Cs$_{2}$CuMnCl$_{6}$ [I4/mmm, No. 139] by DFT (PBEsol) => energy of formation -1.39 eV per atom
Zr$_{4}$Pt$_{4}$SnGeSi$_{2}$ [Pm, No. 6] by DFT (PBEsol) (remark: doubtful) => static permittivity 20.7
Ti$_{5}$Pt$_{3}$ [Cmmm, No. 65], V$_{Ti}^{0}$ (site 1 of 3), calculated in a cell of 32 atoms by DFT (PBEsol) => density of states within about 0.4 eV of the Fermi level 1.272 states/eV per atom
ZnO [Pnma, No. 62] by hybrid DFT (HSE06) => lattice constant a 11.36 Å, lattice constant b 3.300 Å, lattice constant c 5.237 Å, density 5.508 g/cm³, mean distance to the nearest neighbour 1.944 Å, shortest distance between two atoms 1.942 Å [experiment: ZnO (phase not stated): density = 5.606 g/cm³ (hexagonal)]
Hf$_{2}$TiTe$_{6}$ [R$\bar{3}$, No. 148], Te$_{Ti}^{0}$, calculated in a cell of 36 atoms by r2SCAN+D3(BJ) => density of states within about 0.4 eV of the Fermi level 0.328 states/eV per atom
La$_{2}$CuZnSi$_{2}$ (11$\bar{2}$0) [P$\bar{6}$m2, No. 187], film thickness 8.3 Å by hybrid DFT (HSE06) => work function 3.42 eV
YScCu$_{2}$Ga$_{2}$ [P$\bar{3}$m1, No. 164] by DFT (r2SCAN) => volume 17.8 Å³ per atom
Pt2Si3 [P63/mmc] by r2SCAN+D3(BJ)-ATM+SOC => density of states within about 0.4 eV of the Fermi level 0.251 states/eV per atom
Hf$_{5}$S$_{3}$Se$_{5}$Te$_{2}$ [P3m1, No. 156], Br$_{Se}$ (site 2 of 5), sublattice concentration 1/15 by r2SCAN+D3(BJ) => density of states within about 0.4 eV of the Fermi level 0.218 states/eV per atom
ilmenite-type CdSnO$_{3}$, Ru$_{Sn}$, sublattice concentration 1/8 by DFT (PBEsol) => substitution energy 2.85 eV
TiAu3Zn2 [P4/mmm], Mg substituting for Zn, 1 in 8 by r2SCAN+D3(BJ)-ATM => substitution energy -0.73 eV
C40 TaGe$_{2}$ (0001) [P6$_{4}$22, No. 181], film thickness 9.0 Å by DFT (r2SCAN) => calculated band gap 0.00 eV [experiment: bulk TaGe2 (C40, P6222): band gap = 0 eV (a metal, no gap)]
CdIn2SnAs2P2 [Fmm2] by PBEsol+D3(BJ) => energy of formation -0.09 eV per atom
CuPtF6 [P-1] by SOGGA11-X (remark: doubtful) => calculated widest gap near the Fermi level 6.766 eV
Na$_{2}$AcYSe$_{4}$ [P2/m, No. 10], Ac$_{Y}^{0}$, calculated in a cell of 32 atoms by DFT (r2SCAN) => calculated widest gap near the Fermi level 2.487 eV, calculated gap between filled and empty levels 2.487 eV
Ti$_{3}$IrO [Cmcm, No. 63], Pb$_{Ir}$, sublattice concentration 1/6 by hybrid DFT (HSE06) => substitution energy 3.31 eV
Nb$_{5}$Cr$_{4}$Al [P4/mmm, No. 123] by SevenNet-0 (machine-learned potential) (remark: without LO-TO splitting) => top optical phonon 299 cm⁻¹
La$_{2}$Ag$_{4}$ZnAl$_{3}$ [C222, No. 21], La$_{i}^{0}$, calculated in a cell of 30 atoms by DFT (PBEsol) => density of states within about 0.4 eV of the Fermi level 0.571 states/eV per atom
YTiO3 [R3c] by DFT (PBEsol) => energy of formation -3.28 eV per atom
Nb$_{4}$VRu (110) [P4/mmm, No. 123], film thickness 11.2 Å by r2SCAN+SOC (remark: doubtful) => density of states within about 0.2 eV of the Fermi level 0.957 states/eV per atom
Ca$_{2}$Cu$_{4}$GeAs$_{3}$ [P$\bar{4}$m2, No. 115], V$_{As}^{0}$ (5-fold site), calculated in a cell of 30 atoms by hybrid DFT (HSE06) => density of states within about 0.4 eV of the Fermi level 0.236 states/eV per atom
Y$_{2}$CN$_{2}$O$_{2}$ (11$\bar{2}$0) [P$\bar{3}$m1, No. 164], film thickness 5.5 Å by DFT (PBEsol) => electron affinity 1.66 eV
Sr$_{2}$SnO$_{4}$ [P4$_{2}$/ncm, No. 138], Ca$_{Sr}$, sublattice concentration 1/8 by DD-RSH-CAM => calculated widest gap near the Fermi level 6.205 eV, calculated gap between filled and empty levels 6.205 eV [experiment: undoped Sr2SnO4 (Cmce): optical gap = 4.6 eV (roughly, at an unstated temperature, by optical absorption)]
SrRuZnP [P4/nmm], neutral Ru vacancy, 32-atom cell by vdW-DF3-opt2 => density of states within about 0.4 eV of the Fermi level 0.461 states/eV per atom